First-principles data

1. bismuth trisulfide (Bi<sub>2</sub>S<sub>3</sub>), sheet, at the lattice parameters of Bi<sub>2</sub>Se<sub>3</sub>: DFT-LDA EA 5.9 eV
2. Al2 Cu6 Ga1 In3 O12 [P-31m], ε<sub>biax</sub> = +2% in the (0001) plane: DFT (PBE) strain energy 5.142 meV per atom
3. Al1 N4 Sc3 [P-6m2]: DFT (PBEsol) (remark: without LO-TO splitting) ω<sub>max</sub>(Γ) 740 cm-1
4. Li2 Na1 Sb1 [Fm-3m]: HSEsol theoretical smallest valence-to-conduction band gap at the same k-point 2.382 eV
5. Mo1 S4 W1, sheet, +1.6% uniaxial strain along the shortest lattice vector: HSE06@PBE theoretical smallest valence-to-conduction band gap at the same k-point 2.320 eV
6. Bi2 Rb3 [C2/c]: vdW-DF-cx N(E) within ~0.2 eV of E<sub>F</sub> 0.963 states/eV per atom
7. VO2(B) [C2/m], +4.5% shear strain between [010] and [100]: MACE-MPA-0 (machine-learned potential) strain energy 2.825 meV per atom, shearing stress 1.690 GPa
8. Al1 Ge1 Li1 [F-43m]: DFT (PBEsol) a-axis lattice constant 5.983 Å, ρ 3.305 g/cc, mean nearest-neighbor separation 2.591 Å; vs experiment: a = 5.978 Å (293 K, diffraction)
9. C1 Ge3 Si4 [P-43m], ε<sub>biax</sub> = -3% in the (001) plane: DFT (r2SCAN) ρ 4.106 g/cc, mean nearest-neighbor separation 2.122 Å, minimum distance from C to its nearest neighbors 1.994 Å, maximum first-shell C–neighbour separation r<sub>max</sub> 1.994 Å, out-of-plane strain ε<sub>⊥</sub> for the (001) orientation 2.093 %
10. Cl6 Cr1 V1, sheet: hybrid DFT (HSE06) magnetic moment 0.6 μB/atom
11. C3 Cr1 Mo1 Ta1 [P3m1]: DFT (PBE) average volume per atom 10 Å3/atom
12. Ni3 Pt1 Si4 [Pm]: DFT (PBEsol) a-axis lattice constant 5.230 Å, b-axis lattice constant 3.409 Å, c 5.685 Å, ρ 7.922 g/cc, mean nearest-neighbor separation 2.303 Å, β (conventional cell) 90.24 deg
13. Ag1 Co3 [I4/mmm], moments aligned ferromagnetically: DFT (PBE) ΔH<sub>f</sub> 0.4 eV per atom
14. Mg1 O3 Sn2 [Cmc2<sub>1</sub>]: DFT (PBEsol) ΔH<sub>f</sub> -1.8 eV per atom
15. Pt1 S8 Sn2 V1, sheet: DFT-LDA N(E) within ~0.2 eV of E<sub>F</sub> 0.299 states/eV per atom, spin polarization near E<sub>F</sub> 90.65 %, maximum spin magnetic moment on a single atom 0.847 μB
16. hafnium dioxide (HfO<sub>2</sub>) [Pbca], ε<sub>biax</sub> = +0.8% in the (001) plane: HSE06@PBE theoretical E<sub>gap</sub> 5.8 eV; vs experiment: unstrained HfO2 (monoclinic, P21/c): band gap 5.7 eV
17. Li2SbNbO6 [R-3]: DFT (PBEsol) hole effective mass (harmonic mean over directions) 2.173 m₀
18. antimony(III) sulfide (Sb<sub>2</sub>S<sub>3</sub>), sheet, +1.5% in-plane biaxial strain: MACE-MPA-0 (machine-learned potential) strain energy 1.706 meV per atom, average in-plane stress σ<sub>2D</sub> (+ tensile, − compressive) 0.413 N/m
19. Mn1 Na2 O3 Rb1 [Pnma]: DFT (r2SCAN) maximum spin magnetic moment on a single atom 3.670 μB
20. Fe4GeSi3 [R3], -1% biaxial strain in the (0001) plane: DFT (PBE) strain energy 3.296 meV per atom, ⟨σ<sub>∥</sub>⟩ (tension positive) -4.504 GPa
21. Al1 In1 O3 [R-3c]: PW91 bulk modulus 182 GPa
22. C6 Ge1 Si7 [R3m]: rSCAN (remark: doubtful: it includes the strain energy of another functional's geometry) ΔH<sub>f</sub> -0.1 eV per atom
23. zinc monoselenide (ZnSe) [P6<sub>3</sub>mc]: HSE06@PBE theoretical E<sub>gap</sub> 2.1 eV; vs experiment: ZnSe (F-43m): band gap 2.6 eV (0 K)
24. Cd2 S1 Se1 [I2<sub>1</sub>2<sub>1</sub>2<sub>1</sub>], +2% equibiaxial strain in (001), other strain components zero: Stillinger-Weber (force field) strain energy 8.458 meV per atom, ⟨σ<sub>∥</sub>⟩ (tension positive) 2.499 GPa
25. Al1 Ga2 P2 Sb1 [P3m1]: MACE-MPA-0 (machine-learned potential) lowest zone-centre optic mode frequency (negative when imaginary) 51.85 cm-1
26. rock-salt ScN [Fm-3m]: MS2 average volume per atom 11 Å3/atom; vs experiment: volume 11.39 Å³/atom (diffraction)
27. Nb1 Se4 W1, sheet: DFT (PBEsol) mean nearest-neighbor separation 2.536 Å, thickness excluding van der Waals radii 3.404 Å, a-axis lattice constant 3.353 Å, b-axis lattice constant 5.803 Å, mean distance d<sub>avg</sub> of the 3 nearest atoms from the Se site 2.555 Å
28. 8H-carborundum, +1.6% equibiaxial strain in (0001), other strain components zero: DFT (PBE) mean nearest-neighbor separation 1.909 Å, minimum distance from Si to its nearest neighbors 1.907 Å, maximum first-shell Si–neighbour separation r<sub>max</sub> 1.924 Å
29. Fe3 Sn1 [P6<sub>3</sub>/mmc], AFM, alternating (0001) planes: DFT (PBEsol) N(E) within ~0.2 eV of E<sub>F</sub> 0.944 states/eV per atom, maximum spin magnetic moment on a single atom 2.058 μB, ΔE relative to the FM-initialized calculation 172.5 meV per Fe atom; vs experiment: Fe3 Sn1 (P63/mmc): ordered moment 2.27 μB (single crystal, for Fe, 2 K, SQUID saturation magnetisation per Fe)
30. caesium lead fluoride (CsPbF<sub>3</sub>) [I4/mcm]: DFT (PBE) E − E(Pm-3m) -4.41 meV per atom
31. Br6 Cs1 Mg2 Rb1 [P-6m2]: PET-MAD-S 1.6+D3(BJ) (machine-learned potential) single-crystal elastic constant C11 34.25 GPa, single-crystal elastic constant C12 12.39 GPa, single-crystal elastic constant C13 3.64 GPa, single-crystal elastic constant C33 51.37 GPa, single-crystal elastic constant C44 -1.78 GPa
32. TbNdNi2C8 [I4/mmm]: DFT (PBE) ΔH<sub>f</sub> 0.8 eV per atom